DFT results

| Formula | Symmetry | System | Theory | Remark | Magnetization M [Bohr magnetons per atom] | measured |
|---|---|---|---|---|---|---|
| CoPdAgIn | Pmmm | +3% shear strain between [001] and [010] | v2-sregTM | - | 0.40 | - |
| L10 FePt | P4/mmm, no. 123 | uniaxial strain ∥ [100]: +2% | HSE12s | - | 1.91 | unstrained FePt (P4/mmm): net moment = 1.7 μB/atom |
| AcCuSeO6 | P312, no. 149 | - | DFT-HSE06 | doubtful: two programs disagree under PBEsol | 0.22 | - |
| ordered Cs1.5Rb0.5NiO2 | Amm2, no. 38 | - | DFT-r2SCAN | - | 0.40 | - |
| Mn3Mg2STe4 | R3m, no. 160 | - | r²SCANh | not the ground state | 1.50 | - |
| LiSmS2 | R-3m, no. 166 | under +3.38% shear between [0001] and [11-20] | DFT-PBEsol | - | 1.25 | - |
| MnCuZn6 | P4/mmm | +2% biaxial strain in the (001) plane, other dimensions held | DFT-HSE06 | - | 0.49 | - |
| VPd2Al | Fm-3m, no. 225 | - | SCAN+rVV10 | not the ground state | 0.57 | - |
| Co3Nb2O8 | P-1, no. 2 | - | DFT-HSE06 | - | 0.69 | - |
| TiCo4Cu3 | I4/mmm, no. 139 | cell parameters taken from TiCo4Al3 | optB88-vdW | - | 0.36 | - |
| Rb2MnF5Br | I4mm, no. 107 | - | DFT-PBEsol | - | 0.33 | - |
| Li3RhO4 | Cmmm, no. 65 | -2% equibiaxial strain in (010) | DFT-r2SCAN | - | 0.00 | - |